YLa2Ga3 (P4/mmm) / LDA / energy of formation: -0.60 eV/atom
In3GaAs3Sb (R3m) / PBEsol / energy of formation: -0.18 eV/atom
CdPbS2 (No. 123) / HSE06 / energy of formation: -0.53 eV/atom
MoTe2 (P63mc) / rVV10 / energy of formation: -0.17 eV/atom; vs lab value: MoTe2 (P21/m): formation enthalpy -84 kJ/mol (powder, 298.15 K, quoted from O'Hare and Hope)
ordered TiSi0.5Ge0.5 (No. 65) / HSE06 (remark: doubtful: it includes the strain energy of another functional's geometry) / energy of formation: -0.54 eV/atom
Ti3InB4 (No. 47) / r²SCAN+SOC / energy of formation: -0.82 eV/atom
CaRuRhP2 (No. 119) / LAK / energy of formation: -0.96 eV/atom
ordered Ga1.5Al0.5AsBi (No. 35) / PET-OMAD-S (machine-learned potential) / energy of formation: -0.08 eV/atom